Fe₁₂SrCs₂O₂₀ in Fm-3
functional: r2SCAN+U
calculated density: 4.08 g/cc
energy relative to the most stable decomposition products: 105 meV per atom

Co6GeSi in P4/mmm
functional: r²SCAN
total magnetic moment per atom: 1.11 μB per atom

VMgCuCaSe₄ in Cmc2₁
functional: r²SCAN
mean atomic volume: 20.8 Å³/atom

Rh₃Sc in Pm-3m
functional: anisotropic Eliashberg theory in r2SCAN
superconducting transition temperature from anisotropic Eliashberg theory with the r2SCAN functional: 0.9 K

TiCoNi2Sb4 in P-3m1
functional: r2SCAN+rVV10
remark: the magnetic order is undecided
maximum atomic magnetic moment μ_max: 0.33 μ_B
μ0M: 0.00 T
absolute value of the spin polarization at EF: 0.00 %
magnetic energy difference ΔE = E_other − EFM (lowest-energy other order): -2 meV per magnetic atom

OsCr₂CsO₆ in P312
functional: r2SCAN+U
mean atomic volume: 16.5 Å³/atom

Ni₂C in P-3m1
functional: r²SCAN
enthalpy of formation: 0.04 eV per atom

BaSO4 in P6222, (11-20) surface
functional: r²SCAN
specific surface energy: 0.35 J/m2

Sn₂FeSb in I4₁/acd, double counting: fixed, bands: r2scan, kelvin: 600
functional: r2SCAN+DMFT at 600 K with a fixed double counting
magnetic-ion contribution to the states at the poorer edge of the DMFT gap (0 if there is no gap or a wide band sets it): 0.00 %

dititanium oxide in Pnnm
functional: r²SCAN
calculated density: 5.12 g/cc
energy relative to the most stable decomposition products: -31 meV per atom
cohesive energy (E_coh): 6.06 eV per atom
total DOS at the Fermi energy: 0.36 per eV per atom
observed: Ti2O (hexagonal, P-3m1): density = 5 g/cm³ (X-ray density)

Al₃Ni₄Sc in R-3m
functional: r2SCAN+DMFT at 600 K with a fixed double counting, paramagnetic
DMFT bandgap Eg in the PM phase: 0.0 eV
mass renormalisation factor within DMFT: 1.14
Sommerfeld coefficient γ per formula unit from DMFT: 7.8 mJ/(mol K²)
maximum root-mean-square z component of the instantaneous local moment in DMFT: 0.95 μ_B
max. long-lived local moment mz (DMFT, PM phase): 0.05 μ_B

L10-ordered AuFe
functional: r²SCAN
total magnetic moment per atom: 1.56 μB per atom

FeAl2 in P4/mmm
functional: r²SCAN
enthalpy of formation: -0.22 eV per atom
observed: FeAl2 (P-1): formation enthalpy = -81.46 kJ/mol, or -0.2814 eV/atom (298 K)

lanthanum gallate in P2₁/m
functional: r²SCAN
calculated band gap Eg: 1.80 eV
observed: LaGaO3 (Pnma): band gap = 4.4 eV

CrVZr₂As₂ in Pmc2₁
functional: r²SCAN
bulk modulus: 135 GPa

VCu₃O₃ in P6₃/mmc
functional: r2SCAN+U
mean atomic volume: 12.1 Å³/atom